Simulation summary

crystal  symmetry  case  theory  remark  result  experimental value
ordered Si$_{0.5}$Ge$_{0.5}$  No. 45  biaxially strained by +1.2% in the (001) plane  GFN1-xTB (tight binding)  -  density of states N(E) averaged over approximately E$_F$ ± 0.2 eV 0.058 states/eV per atom; strain-induced change in total energy 2.695 meV/atom; avg. in-plane stress (+ = tension) 1.661 GPa  -
WMoSe4  Pmmn  -3% uniaxial strain along [001]  PBE+D3(BJ)  -  theoretical E$_g$ (direct) 0.998 eV  unstrained WMoSe4 (alloy, P63/mmc): smallest direct gap = 1.6 eV (80 K, reflectance)
Sn5S3Se7  Cm  +1.2% shear strain between [010] and [100]  PET-OMAD-S+D3(BJ) (machine-learned potential)  -  strain-induced change in total energy 0.391 meV/atom; σ$_{shear}$ 0.443 GPa  -
Bi1 Br1 Zn2  No. 166  -  DFT-PBE  -  density of states N(E) averaged over approximately E$_F$ ± 0.2 eV 0.332 states/eV per atom; average electron speed at the Fermi level 7.673 10⁵ m/s; second-order elastic constant C$_{11}$ 51.97 GPa; second-order elastic constant C$_{12}$ 42.91 GPa; second-order elastic constant C$_{13}$ 34.67 GPa; second-order elastic constant C$_{33}$ 72.19 GPa  -
Ga1 Nb1 S2 Se2  No. 10  cell parameters taken from GaVS$_2$Se$_2$  DFT-PBEsol  -  density of states N(E) averaged over approximately E$_F$ ± 0.2 eV 0.321 states/eV per atom  -
Fe2 Mn9 Pt1  No. 123  uniaxial strain ∥ [100]: +3%  SevenNet-0 (machine-learned potential)  -  strain-induced change in total energy 1.392 meV/atom; uniaxial stress σ (positive in tension) 1.358 GPa  -
cubic aluminum trifluoride  -  -  PET-MAD-S 1.6 (machine-learned potential)  -  volume per atom 11.7 Å3/atom  AlF3 (R-3c): volume = 10.92 Å³/atom (diffraction)
Co1 Cu2  No. 225  -  DFT (LDA)  -  magnetic moment 0.46 μB/atom  -
Ba3 Mn4 O12 Sr1  No. 164  -  rSCAN  not the ground state  magnetic moment 0.60 μB/atom  -
ordered Sn$_{0.5}$Ge$_{0.5}$N  No. 46  -  vdW-DF-C09  -  volume per atom 14.2 Å3/atom  -
As4 Fe4 K1 Sr1  No. 12  +1% strain along [001], no Poisson relaxation  DFT (LDA)  -  density of states N(E) averaged over approximately E$_F$ ± 0.2 eV 0.788 states/eV per atom  -
Co1 Ge1 Ni1 Si1  No. 4  biaxially strained by -1% in the (100) plane  DFT (LDA)  -  theoretical electronic band gap 0.00 eV  -
ordered In$_{0.5}$Al$_{0.5}$Sb  No. 160  -  DFT (LDA)  -  volume per atom 31.0 Å3/atom  -
calcite-type cadmium carbonate  -  -  DFT (r2SCAN)  -  a-axis lattice constant 4.963 Å; cell length c 16.29 Å; mass density 4.944 g/cc; mean nearest-neighbour (NN) spacing 1.494 Å; d$_{min}$(Cd–first shell) 2.305 Å; d$_{max}$ from Cd to its first coordination shell 2.305 Å  a = 4.93, c = 16.27 Å (G0_2 (calcite type)), density = 4.96 g/cm³ (otavite, synthetic)
Mn1 O3 P1  No. 12  -  rev-vdW-DF2  -  mass density 3.769 g/cc; mean nearest-neighbour (NN) spacing 1.688 Å; a-axis lattice constant 5.112 Å; lattice constant b 8.853 Å; cell length c 5.477 Å; cell angle beta (conventional cell) 107.8 deg  -
ordered PbS$_{0.2}$Te$_{0.8}$  No. 139  -  DFT-PBE  -  a-axis lattice constant 4.583 Å; cell length c 32.27 Å; mass density 7.734 g/cc; mean nearest-neighbour (NN) spacing 3.154 Å; d$_{min}$(S–first shell) 2.981 Å; d$_{max}$ from S to its first coordination shell 3.241 Å  -
Pb1 Se1 Sn1 Te1  No. 160  -  DFT-PBE  doubtful: the gap is so narrow that the bands may be inverted  effective mass of electrons 0.11 m0  -
Mo1 O12 Te1 W2  No. 47  at a pressure of 1.5 GPa  DFT-PBEsol  -  a-axis lattice constant 3.789 Å; lattice constant b 7.572 Å; cell length c 7.576 Å; mass density 5.983 g/cc; mean nearest-neighbour (NN) spacing 1.891 Å; d$_{min}$(Te–first shell) 1.895 Å  -
O8 Ru3 Ti1  No. 71  biaxially strained by +1.6% in the (001) plane  DFT (r2SCAN)  -  density of states N(E) averaged over approximately E$_F$ ± 0.4 eV 0.656 states/eV per atom; avg. in-plane stress (+ = tension) 9.031 GPa  -
CrBr3  R-3  -0.5% biaxial strain in the (0001) plane  vdW-DF-C09  doubtful  effective mass of electrons 1.81 m0  -
ordered InSe$_{0.25}$S$_{0.75}$  No. 6  -  PET-OMat-S (machine-learned potential)  doubtful: it relaxed to a cell whose proportions differ from the given one's by over 8%  lowest optical-branch frequency at the BZ center (negative for an imaginary mode) 39.80 cm^-1  -
B1 C1 Ga1  No. 187  -  MACE-MPA-0 (machine-learned potential)  doubtful: it relaxed to a cell whose proportions differ from the given one's by over 8%  volume per atom 11.6 Å3/atom  -
Ge1 Mg4 O8 Si1  No. 82  -  SevenNet-0 (machine-learned potential)  -  volume per atom 12.1 Å3/atom  -
Co1 Fe2 Pt1  No. 187  -  DFT (r2SCAN)  -  density of states N(E) averaged over approximately E$_F$ ± 0.2 eV 1.072 states/eV per atom; average electron speed at the Fermi level 2.807 10⁵ m/s; degree of spin polarisation around E$_F$ -71.29 %; largest on-site spin moment 2.942 μ_B  -